Computed values

When antifluorite dipotassium monoxide is calculated with SCAN, the atomic volume is 21.2 Å3/atom. In experiments on it, the volume is 22.22 Å³/atom (diffraction).